DFT results

compound, symmetry, system, expt., method, result
rhombohedral In2Pd3S2, R-3m, "neutral V_S center, 28 atoms per supercell", -, r²SCAN, DOS within ~0.4 eV of EF 0.433 states/eV per atom
Heusler AlCo2Ti, -, -, ordered moment = 0.35 μB (for Co), AM05, DOS within ~0.4 eV of EF 0.699 states/eV per atom; spin polarisation near the Fermi level 19.35 %; maximum local spin moment 0.398 Bohr magnetons
trigonal Ba2Ga3Mg6, P31m, -, -, r²SCAN, DOS within ~0.4 eV of EF 0.635 states/eV per atom
ZrAuGa2, P4/mmm, -, -, r²SCAN, DOS within ~0.4 eV of EF 0.361 states/eV per atom
tetragonal GeSi7TaW3, P4mm, -, -, BEEF-vdW, DOS within ~0.4 eV of EF 0.237 states/eV per atom
monoclinic Hf6P3S2Se4, C2/m, -, -, r2SCAN+D3(BJ), DOS within ~0.4 eV of EF 0.270 states/eV per atom; alloy formation enthalpy from the R-3m parent compounds Hf2PSe2 and Hf2PS2 0.422 meV/atom
rhombohedral LiS2Yb, R-3m, "Te_S center, 1-in-14 replacement", -, HSE03, DOS within ~0.4 eV of EF 0.685 states/eV per atom
orthorhombic Nb5ScTa3, Imm2, -, -, LDA, DOS within ~0.4 eV of EF 1.381 states/eV per atom
monoclinic MoReS3Te, Pm, -, -, r2SCAN+D3(BJ), DOS within ~0.4 eV of EF 0.568 states/eV per atom
Mg6LaSc, P4/mmm, "neutral Mg vacancy (next to 2 La, 10 Mg and 2 Sc), 32-atom cell", -, r²SCAN, DOS within ~0.4 eV of EF 0.582 states/eV per atom
cubic Cr12SiSn3, Fm-3, -, -, LDA, DOS within ~0.4 eV of EF 0.921 states/eV per atom
hexagonal Ca5Ir3O12, P-62m, "Pb_Ir center, 1-in-6 replacement", -, r²SCAN, DOS within ~0.4 eV of EF 0.519 states/eV per atom
tetragonal Al2Ni, I4/mmm, -, -, HSE06, DOS within ~0.4 eV of EF 0.302 states/eV per atom
B2 AlFe, -, -, ordered moment = 0 μB (for Fe), AM05, DOS within ~0.4 eV of EF 1.164 states/eV per atom; spin polarisation near the Fermi level -57.58 %; maximum local spin moment 0.702 Bohr magnetons
TaNbCAs, P-3m1, "Si substituting for As, 1 in 8", -, rMS-RPBEl, DOS within ~0.4 eV of EF 0.317 states/eV per atom
monoclinic SSc2Zr, C2/m, -, -, LDA, DOS within ~0.4 eV of EF 1.097 states/eV per atom